First-principles data

- tetragonal SnSi<sub>3</sub>Ge<sub>4</sub> [I-42m]: DFT-PBEsol E<sub>form</sub> 0.04 eV atom⁻¹
- α-SnSe [Pnma], sheet, 3 layers: DFT (LDA) VBM depth below vacuum 4.61 eV [lab value: SnSe (orthorhombic (GeS-type, Pnma)): ionisation energy = 4.92 eV ((100) face, XPS secondary cut-off)]
- RbSrCO<sub>3</sub>F, (11-20)-cut slab, slab thickness of about 8 Å: DFT-PBEsol computed band gap E<sub>g</sub> 3.62 eV
- wurtzite AlAs [P63mc], neutral As vacancy, 36-atom cell: DFT-PBE (remark: doubtful) total spin moment per cell 0.248 Bohr magnetons, maximum spin magnetic moment on a single atom 0.014 Bohr magnetons